Computed values

DFT (r2SCAN) predicts that Hf3IrPtCuInSnSb (P3m1) has a computed VBM–CBM gap of 0.81 eV.
a fit to the RPA's screening (on r2SCAN's bands) predicts that AsS7 (P1) has an inverse screening radius of 1.20 Å⁻¹.
DFT (r2SCAN) gives Ni5Lu (P6/mmm) a volume per atom of 12.9 Å³ per atom. In the lab, Ni5Lu (P6/mmm) shows a volume of 13.39 Å³/atom (diffraction).
DFT (r2SCAN) predicts that NiWP8(10-12) surface (P-31c) (ISPIN = 1) has a surface energy of 1.06 J/m².
hybrid DFT (HSE06) gives GaCsSb2 (P42/mnm) a computed E_g^dir of 1.84 eV and a computed E_gap with SO coupling of 1.61 eV.
r2SCAN+rVV10 gives Sc2KAsS2(01-14) surface (P-3m1) an ionisation energy of 3.84 eV.
DFT (r2SCAN) predicts that Ta4Mg9Li10O24 (P1) has a ΔE_f of -2.83 eV/atom.
DFT (r2SCAN) gives Ir2BiO6 (P-31m) a bulk modulus K of 146 GPa.
DFT (r2SCAN) predicts that GaIn2Ni2(11-20) surface (P-3m1) (ISPIN = 1) has a surface energy of 1.19 J/m².
DFT (r2SCAN) gives ThCuRbSeS2(1 3 0) surface (Cmcm) a surface energy of 0.44 J/m².
r2SCAN+U gives CaNdNiTaO6 (P21) a bulk modulus K of 168 GPa.
DFT (r2SCAN) gives Ir2Ru3V(0 1 0) surface (Cmcm) a surface energy of 2.99 J/m².
BEEF-vdW, on RPBE's structures predicts that Rh7W(1 1 1) surface (Fm-3m) has a BEEF-vdW hydrogen adsorption energy E_ads of -0.46 eV, a CO adsorption energy (BEEF-vdW) of -1.76 eV and a BEEF-vdW adsorption energy difference E_ads(H) − E_ads(CO) of 1.30 eV.
DD-RSH-CAM with spin-orbit coupling predicts that MgBi2O6 (P-31m) has a computed difference between the lowest direct and fundamental band gaps (E_dir − E_g) in DD-RSH-CAM of 0.00 eV.
r2SCAN+rVV10 gives the (011) surface of orthorhombic CsSnBr3 (Pnma) (remark: perhaps lowered by a distortion) a surface energy of 0.17 J/m².
G0W0 from r2SCAN predicts that UV2O10Se (P-1) has a bandgap calculated with G0W0 of 3.76 eV.